DFT results

DFT (r2SCAN) gives Sc₂VMoGa₂ intermetallic (P-4m2, tetragonal) a volume of 17.6 Å³ per atom.
DFT (LDA) predicts that Cu₃AuZn₄ intermetallic (P4/mmm, tetragonal) has a volume of 12.5 Å³ per atom.
DFT (r2SCAN) gives PtRh₃ intermetallic (Cmmm, orthorhombic) a volume of 14.2 Å³ per atom.
DFT (r2SCAN) gives ordered Sc₂Te₂.₅Se₀.₅ (C2, monoclinic) a volume of 29.4 Å³ per atom.
hybrid DFT (HSE06) gives CsBrF₆ (caesium hexafluorobromate) (R-3m, rhombohedral) ((11-20) in-plane biaxial strain of +0.75%) a volume of 20.5 Å³ per atom. In experiments on unstrained CsBrF6 (R-3), the volume is 17.48 Å³/atom (diffraction).
hybrid DFT (HSE06) gives Mg₃Pt₂ZnGa₃ intermetallic (P-62m, hexagonal) a volume of 16.4 Å³ per atom.
MACE-MPA-0 (machine-learned potential) predicts that BeHgMg₂Te₄ (beryllium mercury magnesium telluride) (R3m, rhombohedral) has a volume of 31.9 Å³ per atom.
r2SCAN-L gives Nb₄TaCN₄ (P-6m2, hexagonal) a volume of 11.0 Å³ per atom.
hybrid DFT (HSE06) predicts that VMoCu2Al2 (P4mm) has a volume of 13.8 Å³ per atom.
CHGNet 0.3.0 (machine-learned potential) predicts that HfTaPt₁₀ intermetallic (C2/m, monoclinic) ((001) in-plane biaxial strain of -2%) has a volume of 16.0 Å³ per atom.
r2SCAN+D3(BJ) predicts that Ca₂Al₂Se₅ (calcium aluminum selenide) (P-3m1, trigonal) ((0001) in-plane biaxial strain of +0.5%) has a volume of 25.8 Å³ per atom.
rigid-ion Morse (force field) gives Ca₂ZnO₃ (calcium zinc oxide) (Cmc2₁, orthorhombic) a volume of 14.8 Å³ per atom.
DFT (r2SCAN) gives ordered Hg₀.₂₅Mg₀.₇₅Se₀.₂₅Te₀.₇₅ (Amm2, orthorhombic) a volume of 32.2 Å³ per atom.
DFT (LDA) predicts that PbHg₃SeTe₃ (R3m, rhombohedral) has a volume of 34.6 Å³ per atom.
r2SCAN+D3(BJ) gives BaAu2Te2 (P-3m1) a volume of 30.6 Å³ per atom.
DFT (r2SCAN) gives NbAsP (C2/m, monoclinic) a volume of 17.2 Å³ per atom.
DFT (PBEsol) predicts that Nb₃Ru₄Ag intermetallic (I4/mmm, tetragonal) has a volume of 15.3 Å³ per atom.
DFT (r2SCAN) predicts that SrScPd₂Al intermetallic (I-4m2, tetragonal) has a volume of 21.8 Å³ per atom.
DFT (r2SCAN) predicts that Nb₃Pt₂ intermetallic (I4/mmm, tetragonal) has a volume of 16.6 Å³ per atom.
MACE-MPA-0 (machine-learned potential) gives Si2SeS2 (Cc) a volume of 31.1 Å³ per atom.
DFT (r2SCAN) gives In₂SeCl₄ (I4/mmm, tetragonal) a volume of 31.1 Å³ per atom.
MACE-MPA-0 (machine-learned potential) predicts that Sc₃AlC (scandium aluminum carbide) (P6₃/mmc, hexagonal) has a volume of 18.2 Å³ per atom.
DFT (PBEsol) gives La₂Pt₄ZnAg₃ intermetallic (C222, orthorhombic) ((100) in-plane biaxial strain of -2%) a volume of 19.5 Å³ per atom.
DFT (r2SCAN) gives RaSrBr₄ (radium strontium bromide) (R-3m, rhombohedral) ((0001) in-plane biaxial strain of +3%) a volume of 38.4 Å³ per atom.